Computed values

Calculations on In₅GaN₆ [P3m1] (under uniaxial strain of -1% in the [112̄0] direction) with r2SCAN yield a lattice parameter along the a axis of 3.492 angstrom, a c-axis length of 17.03 angstrom, a density of 6.768 g/cm3, a mean nearest-neighbour distance of 2.102 angstrom, a minimum first-shell coordination distance d_min of In of 2.136 angstrom and a largest In–ligand distance in the first coordination shell of 2.186 angstrom.
With MACE-MPA-0 (machine-learned potential), we obtain for Ta3NbC4 [Cmmm] a ΔHf of -0.62 eV atom⁻¹.
Calculations on hexagonal-diamond germanium [P6₃/mmc] ((101̄0) plane strained biaxially by -1.6%) with optB86b-vdW (remark: doubtful: the k-mesh, or the interpolation on it, may be too coarse; without LO-TO splitting) yield a maximum zone-center phonon frequency (no LO-TO splitting) of 285 cm^-1. Experimentally, unstrained Ge (4-layer polytype, P63/mmc) has a highest zone-centre phonon of 299 cm⁻¹ (powder, Raman).
With r2SCAN, we obtain for SnSi2CGe2 [P3m1] (at 10 GPa) a volume per atom of 17.8 Å³ per atom.